DFT results

We ran rVV10 on GaSnTe (C2/m) and found that its bulk modulus B is 28 GPa. When the (10-10) surface of La3RhAg2In3 (P-62m) (19.5 Å film) is calculated with DFT (PBEsol), the γ_surf is 0.96 J/m². When Cs3Au2I (P4/mmm) is calculated with DFT (PBEsol), the Hill-averaged shear modulus GH is 8.23 GPa, the polycrystalline Young's modulus (Hill) is 20.60 GPa, the C11 is 24.49 GPa and the C12 is 8.85 GPa. We ran DFT-LDA on a neutral Hg-on-Ir antisite defect (Hg_Ir) in Ir2HgO6 (iridium mercury oxide) (P-31m, No. 162) (relative to the pure elements, supercell of 27 atoms) (remark: doubtful: it includes the strain energy of another functional's geometry) and found that its formation enthalpy is 2.66 eV. We ran optB88-vdW on a neutral Ti-on-Sn antisite in Ti6PdSn (Pm-3) (32-atom cell, from the pure elements) (remark: doubtful: it includes the strain energy of another functional's geometry) and found that its formation enthalpy is 1.01 eV. Experimentally, Co2FeSi (Fm-3m) has an ordered moment of 2.6 μB (L2_1 full Heusler, for Fe, 300 K, XMCD at L2). We ran r2SCAN meta-GGA on Co2FeSi (cobalt iron silicide) (Fm-3m, No. 225) and found that its N(E) within ~0.4 eV of EF is 0.311 states/eV per atom and its highest spin magnetic moment among all atomic sites is 3.124 μ_B. We ran DFT-LDA on V9Se8 (vanadium selenide) (P1, No. 1) and found that its N(E) within ~0.4 eV of EF is 0.653 states/eV per atom. We ran r2SCAN meta-GGA on the (100) surface of BaNbRhAs2 (barium niobium rhodium arsenide) (I-4m2, No. 119) (slab thickness = 10.2 Å) and found that its N(E) within ~0.2 eV of EF is 0.514 states/eV per atom. When the (010) surface of La2NiPtO6 (lanthanum nickel platinum oxide) (P21/c, No. 14) (slab thickness = 5.7 Å) is calculated with HSE12s, the electron affinity χ is 4.98 eV. We ran r2SCAN meta-GGA on Nb at the W position (Nb_W) in hexagonal tungsten carbide (1 out of 18) and found that its substitution energy E_sub is 0.00 eV. We ran PET-MAD-S 1.6 (machine-learned potential) on the (001) surface of Na4LiI5 (Immm) (11.2 Å film) and found that its γ_surf is 0.25 J/m². We ran HSE06 hybrid DFT on Sr2IrGe (strontium iridium germanide) (Amm2, No. 38) and found that its computed band gap is 0.00 eV.